DFT results

Sr2MgCrN4 (space group Pmmn) / DFT (r2SCAN) / electron band mass 1.20 m₀
K₉Sm₃Si₁₂O₃₂F₂ (space group P-1, triclinic) / DFT (r2SCAN) / cell volume per atom 15.4 A^3/atom; vs experiment: volume 15.42 Å³/atom (294 K, diffraction)
Na2MoF5 (space group C2/c) / r2SCAN+U / VBM offset between the two spin channels 3.07 eV / absolute difference between majority- and minority-spin CBM energies 0.41 eV
Lu₅NiPb₃ intermetallic (space group P6₃/mcm, hexagonal) / DFT (r2SCAN) / cell volume per atom 25.0 A^3/atom
protactinium nickel silicide Pa₂NiSi₃ (space group Pmm2, orthorhombic) / DFT (r2SCAN) / NN Ni–Si separation 2.23 Å / distance between nearest silicon atoms 2.33 Å / NN Pa–Si separation 2.99 Å / NN Pa–Ni separation 3.00 Å
scandium rhodium boride ScRh₃B₂ (space group P6/mmm, hexagonal) / DFT (r2SCAN) (remark: metallic, and in good metals electrons carry most of the heat) / bulk/shear modulus ratio 2.09 / longitudinal sound velocity 6.79 km/s / shear sound velocity 3.67 km/s / Debye-averaged speed of sound 4.10 km/s / T_Debye 525 K / κ_min 1.5 W/m·K
scandium silver silicide ScAgSi (space group Pnma, orthorhombic) / DFT (r2SCAN) / plasma frequency 1.10 eV / rms electron group velocity at EF 2.50 ×10⁵ m/s / ρλ 116 ×10⁻¹⁶ Ω m² / minimum plasma frequency 0.70 eV / plasma frequency along the direction where it is highest 1.51 eV / figure of merit ρλ along the optimal transport axis 66.7 ×10⁻¹⁶ Ω m²
radium lanthanum tungsten oxide Ra₂LaWO₆ (space group R-3m, rhombohedral) / hybrid DFT (HSE06) / calculated band gap Eg 0.87 eV
Sr3SiAs4 (space group Pnma) / r2SCAN+rVV10 / silicon electric field gradient (Vzz) -2.17 ×10²¹ V/m² / Si-site field-gradient asymmetry parameter 0.42
Ba2Pd6InAs (space group R-3m) / DFT (r2SCAN) / calculated band gap Eg 0.00 eV
C20H14N2O8 (space group P-1) / r2SCAN+rVV10 shifted to the HSE06 gap / calculated energy difference ΔE (absorption onset minus band gap) 0.01 eV / direct-transition absorption onset at α = 10 × 10⁴ cm⁻¹ 3.63 eV / 589 nm absorption coefficient due to k-conserving transitions 0.00 per μm / ideal solar cell efficiency for a 0.5 μm thick absorber with direct absorption only 10.1 %
silver tin iridium sulfide AgSnIrS₃ (space group Cmcm, orthorhombic) / DFT (r2SCAN) / percentage of solar radiation absorbed by an opaque slab 64 % / T_vis of a 10 nm film 35 % / energy width ΔE of the hyperbolic window 0.00 eV / average interband dielectric loss factor ε″ over the 800–2500 nm band 5.8
Cu5Au3Zn3 (space group Cm) / DFT (r2SCAN) / plasma frequency 6.47 eV / rms electron group velocity at EF 9.36 ×10⁵ m/s / ρλ 11.5 ×10⁻¹⁶ Ω m² / minimum plasma frequency 5.33 eV / plasma frequency along the direction where it is highest 7.37 eV / figure of merit ρλ along the optimal transport axis 8.88 ×10⁻¹⁶ Ω m²
Rb4SrPu3O12 (space group Im-3m) / DFT (r2SCAN) / modulus of rigidity 53.4 GPa / elastic modulus (E) 135 GPa / Poisson's ratio 0.27 / calculated density 6.86 g/cm3 / bulk modulus 96.9 GPa / universal elastic anisotropy index 0.51
francium aluminum hydride Fr₃Al₂H₉ (space group P6₃/mmc, hexagonal) / DFT (r2SCAN) / density of states effective mass for electrons 0.77 m₀ / Nc at 300 K 1.7e+19 per cm³ / energy difference between the first and second conduction bands 0.00 eV / effective mass of holes 7.6 m₀ / effective hole mass for density of states calculations 12 m₀ / VB effective density of states at 300 K 1e+21 per cm³
La6Au5In (space group Immm) / DFT (r2SCAN) / E_form -0.80 eV/atom
Ge₃Sb₄O₁₂ (space group I-43d, cubic) / DFT (r2SCAN) / average Bader volume of Ge 8.0 Å3 / average Bader volume of Sb 19.5 Å3 / average Bader volume of O 15.7 Å3
plutonium tetrabromide (space group C2/m, monoclinic) / r2SCAN+rVV10 / cell volume per atom 33.0 A^3/atom
K₃ZnB₅O₁₀ (space group P2₁/c, monoclinic) / DFT (r2SCAN) / density of states effective mass for electrons 0.57 m₀ / Nc at 300 K 1.1e+19 per cm³ / energy difference between the first and second conduction bands 0.16 eV / effective mass of holes 13 m₀ / effective hole mass for density of states calculations 12 m₀ / VB effective density of states at 300 K 1e+21 per cm³
potassium hexafluororuthenate(V) (space group R-3m, rhombohedral) / hybrid DFT (HSE06) / calculated band gap Eg 3.91 eV
Hf₂Pd₂Au₂InAl (space group P-4m2, tetragonal) / DFT (r2SCAN) / maximum ρλ over the transport axes 14.8 ×10⁻¹⁶ Ω m²
Zr6PtO (space group P-1) / DFT (r2SCAN) / oxygen electric field gradient (Vzz) -1.49 ×10²¹ V/m² / O-site field-gradient asymmetry parameter 0.99 / unsigned quadrupole coupling constant (QCC) of O 0.922 MHz / O NQR frequency ν_NQR (highest line) 0.244 MHz
Bi₆ZnO₇(PO₄)₂ (space group C2, monoclinic) / DFT (r2SCAN) / elastic stiffness constant C46 9.7 GPa
cesium lanthanum protactinium sulfide Cs₂LaPaS₄ (space group P2/m, monoclinic) / r2SCAN+rVV10 / net spin moment 0.00 μB per atom
Mo₂Ru₅SiB₂ (space group P4/mbm, tetragonal) / DFT (r2SCAN) / real part of the dielectric function at 633 nm 6.8 / ε″(633 nm) 32
Ti3Ta2Ge3 (space group P63/mcm) / DFT (r2SCAN) / cell volume per atom 16.7 A^3/atom
Zn₃GeF₈ (space group Cm, monoclinic) / DFT (r2SCAN) / calculated volume deformation potential of the minimum direct band gap 0.24 eV / bulk modulus 24.7 GPa
potassium sodium bismuth antimonide K₄Na₂BiSb (space group P-6m2, hexagonal) / r2SCAN+rVV10 / calculated band gap Eg 0.57 eV
titanium nitride Ti₃N (space group P6₃22, hexagonal) / DFT (r2SCAN) / elastic stiffness constant C11 266 GPa / elastic stiffness constant C12 137 GPa / elastic stiffness constant C13 95.8 GPa / elastic stiffness constant C33 331 GPa / elastic stiffness constant C44 74.2 GPa
Tl₂PbGeCl₆ (space group C2/m, monoclinic) / r2SCAN+rVV10 shifted to the HSE06 gap / refractive index at 589 nm nearly normal to the bc plane 2.27 / real part of the refractive index for E ∥ b at 589 nm 2.29 / n(589 nm) at 10° from c 2.34
Ca₂Pt₃Ga₅ intermetallic (space group Ibam, orthorhombic) / DFT (r2SCAN) / Pt 5d PDOS per atom integrated over occupied states 9.0 / centroid of the occupied Pt 5d PDOS (EF = 0) -3.74 eV / Ga 4s PDOS per atom integrated over occupied states 1.2 / centroid of the occupied Ga 4s PDOS (EF = 0) -6.67 eV / Ga 4p PDOS per atom integrated over occupied states 2.4 / centroid of the occupied Ga 4p PDOS (EF = 0) -3.37 eV
scandium platinum silicide Sc₃Pt₇Si₄ (space group C2/m, monoclinic) / DFT (r2SCAN) / elastic stiffness constant C11 271 GPa / elastic stiffness constant C12 132 GPa / elastic stiffness constant C13 148 GPa / elastic stiffness constant C22 258 GPa / elastic stiffness constant C23 147 GPa / elastic stiffness constant C33 275 GPa